1. FeZn5 (R32): SevenNet-l3i5 (machine-learned potential) (remark: not the ground state) bulk modulus 98 GPa
2. HfPtNiSi2 (I-4m2): r2SCAN (remark: without LO-TO splitting) highest zone-center phonon frequency 550 cm⁻¹
3. BaC2N2S2 (C2/c): PBEsol volume 21.1 Å³ per atom [experiment: volume = 21.29 Å³/atom (diffraction)]
4. ScAgAl (Amm2): r2SCAN (remark: doubtful: the cell's symmetry or starting geometry may have kept it from a lower structure) density of states within about 0.4 eV of the Fermi level 0.638 states/eV per atom, highest zone-centre vibration of the computed cell 310.0 cm⁻¹
5. ZrTiNi4Si4 (Cmmm): MACE-MPA-0 (machine-learned potential) formation energy -0.75 eV per atom
6. Mg2CdZnS4 (Amm2): r2SCAN+D3(BJ)-ATM mean electronic relative permittivity 4.541, long-wavelength refractive index (mean over directions) 2.131
7. La3Tl3Se2STe3 (Cm): HSE06 calculated smallest direct gap 2.348 eV
8. GeClBr (C2/m), at a pressure of 4 GPa: RS-DDH calculated band gap 3.22 eV
9. Ag2B2SeS3 (P1): PBEsol static dielectric constant 10.5
10. RbLiMgTe2 (I-4m2): r2SCAN mean electron effective mass 0.23 electron masses
11. ZrCoNiSi2 (I-4m2): MS-PBEl volume 13.6 Å³ per atom
12. TiNb4 (R-3m): r2SCAN volume 17.8 Å³ per atom
13. B3 BeTe, ε_[001] = -0.5%, uniaxial: GFN1-xTB (tight binding) volume 21.4 Å³ per atom
14. Ag2ZnCd (I-4m2): HSE06 (remark: doubtful: it includes the strain energy of another functional's geometry) formation energy -0.05 eV per atom
15. Cd4Hg2S3TeSe2 (Cm), -2.4% biaxial strain in the (001) plane: PBEsol (remark: without LO-TO splitting) highest zone-center phonon frequency 293 cm⁻¹
16. MgCuAl (Imma): PBEsol density of states within about 0.2 eV of the Fermi level 0.239 states/eV per atom, shear modulus (Hill average) 57.32 GPa, Young's modulus (Hill average) 141.6 GPa, Poisson's ratio (Hill average) 0.235, longitudinal speed of sound in a polycrystal 6.351 km/s, transverse speed of sound in a polycrystal 3.737 km/s
17. CaRu2Zn2B (P4/mmm): PET-OMat-S (machine-learned potential) elastic constant C44 36.88 GPa, Poisson's ratio (Hill average) 0.278, longitudinal speed of sound in a polycrystal 5.351 km/s, transverse speed of sound in a polycrystal 2.966 km/s, elastic Debye temperature 388.9 K
18. Al4AsSb3 (P3m1): LDA (remark: without LO-TO splitting) highest zone-center phonon frequency 360 cm⁻¹
19. RbGaH4 (F-43m), under biaxial strain of +0.5% in the (111) plane: HSE06 calculated smallest direct gap 6.083 eV
20. Rb2AuBr (P4/mmm): PET-OMat-S (machine-learned potential) shear modulus (Hill average) 7.75 GPa, Young's modulus (Hill average) 19.33 GPa, elastic constant C11 27.11 GPa, elastic constant C12 5.58 GPa, elastic constant C13 4.94 GPa, elastic constant C33 29.46 GPa
21. NbMo3 (P4/mmm): PET-OMAD-S (machine-learned potential) shear modulus (Hill average) 81.11 GPa, Young's modulus (Hill average) 218.0 GPa, elastic constant C11 334.1 GPa, elastic constant C12 211.0 GPa, elastic constant C13 153.3 GPa, elastic constant C33 391.0 GPa
22. Rh3Hg2Sb (P-3m1): HSE12s+SOC volume 16.5 Å³ per atom
23. VPd2Cu (P4/mmm): PBEsol elastic constant C13 161.3 GPa, elastic constant C33 265.1 GPa, elastic constant C44 109.0 GPa, Drude plasma energy (mean over directions) 5.208 eV, Drude plasma energy (in the basal plane) 5.478 eV, Drude plasma energy (along c) 4.622 eV
24. Sr2RuInO6 (Fm-3m): SCAN+rVV10 (remark: not the ground state) volume 13.1 Å³ per atom
25. Na3AgI3Br (Pm-3m): vdW-DF-cx formation energy -1.37 eV per atom
26. Lu4Ir2AgAuC2 (I4/mmm): MACE-MPA-0 (machine-learned potential) bulk modulus 135 GPa
27. MnIn (P6/mmm): PBEsol density of states within about 0.2 eV of the Fermi level 1.046 states/eV per atom, spin polarisation near the Fermi level -51.25 %, largest spin moment on one atom 2.851 μB
28. NbW2B6 (R-3m): PBEsol bulk modulus 318 GPa
29. CoNi5 (P4/mmm): PBEsol density of states within about 0.2 eV of the Fermi level 1.372 states/eV per atom, spin polarisation near the Fermi level -75.61 %, shear modulus (Hill average) 115.7 GPa, Young's modulus (Hill average) 298.0 GPa, elastic constant C11 428.1 GPa, elastic constant C12 94.44 GPa
30. RbCdP (P-6m2): M11 calculated band gap 4.70 eV
31. Sr2CN2F2 (P-3m1), ε_[1-100] = +1%, uniaxial: WC volume 16.6 Å³ per atom
32. B4N2AsP (Pm): SevenNet-0 (machine-learned potential) (remark: doubtful: it relaxed to a cell whose proportions differ from the given one's by over 8%) volume 8.9 Å³ per atom